DFT results

Ce₂Ni₂Al₃Si₅ [Cm] was studied in OFR2, where its calculated E_g equals 0.00 eV. Within r2SCAN+D3(BJ)-ATM+SOC, LaRhAgGa₂ [P4/nmm] is found to have a calculated E_g of 0.00 eV. MgAlGaSnAs₄ [I4̄] was studied in B1WC, where its calculated E_g equals 1.61 eV. Within PBEsol, the (001) surface of IrNiO4 [P2/c] (5.0 Å film) is found to have a calculated E_g of 0.00 eV. The (0001) surface of Pd3Zn2Al2 [R-3m] (13.6 Å film) was studied in WC, where its calculated E_g equals 0.00 eV. Within optB88-vdW, the (100) surface of tetragonal YOCl [P4/nmm] (9.7 Å film) is found to have a calculated E_g of 4.43 eV. Within r2SCAN, the (0 1 0) surface of Rb₂CuVS₄ [Fddd] (6.6 Å film) is found to have a calculated E_g of 1.43 eV. When TiS2 (P-3m1) is measured, the band gap is 1.0 eV (film, 1 layer, ARPES). Within HSE06+D3(BJ), a two-dimensional (2D) nanosheet of TiS₂ [C2/m] (3 layers) is found to have a calculated E_g of 0.62 eV. Within WC, the (1 0 0) surface of Cs₄RhO₄ [I4/m] (4.3 Å film) (remark: not the ground state) is found to have a calculated E_g of 0.40 eV. Nb3Mo2Co [P4/mmm] was studied in HISS, where its calculated E_g equals 0.00 eV. Sn₅BiSe₆ [C2/m] was studied in HSE06, where its calculated E_g equals 0.00 eV. In the lab, TaTe2 (C2/m) shows a band gap of 0 eV (metallic, no gap). TaTe₂ [R3m] was studied in rVV10, where its calculated E_g equals 0.00 eV. Within BEEF-vdW, the (0 0 1) surface of NaScGe₂O₆ pyroxene (5.3 Å film) is found to have a calculated E_g of 2.28 eV. Within r2SCAN, Cu5Al2Si [I4/mmm] is found to have a calculated E_g of 0.00 eV. Within PBEsol, the (0 1 0) surface of KCaBrI₂ [P2₁/m] (9.2 Å film) is found to have a calculated E_g of 3.84 eV. Within HISS, the (112̄0) surface of SrLa₂P [R3m] (8.1 Å film) is found to have a calculated E_g of 0.00 eV. The (1 1 0) surface of Pt₅Al [P4/mmm] (5.9 Å film) was studied in HSE06, where its calculated E_g equals 0.00 eV. The (100) surface of ZrNbN [P4/nmm] (4.9 Å film) was studied in HSE06, where its calculated E_g equals 0.00 eV. Within HSE06, ScIn₃Al₃N₇ [Cm] is found to have a calculated E_g of 2.32 eV. Within HSE06, the (101̄0) surface of Mg₂Co₃Ga [P6₃/mmc] (12.6 Å film) is found to have a calculated E_g of 0.00 eV. In the lab, bulk EuIn2Ir4Ge4 (I-42m) shows a band gap of 0.26 eV (optical). Within HSE06, the (0 0 1) surface of EuIn₂Ir₄Ge₄ [I4̄2m] (8.7 Å film) is found to have a calculated E_g of 0.00 eV. The (112̄0) surface of Ag₃Cu [P6̄m2] (7.0 Å film) was studied in HSEsol, where its calculated E_g equals 0.00 eV. The (112̄0) surface of ZrNiSi [P6₃mc] (4.0 Å film) was studied in PBEsol, where its calculated E_g equals 0.00 eV. In4S3Se3 [Pm] was studied in PBEsol+D3, where its calculated E_g equals 0.43 eV.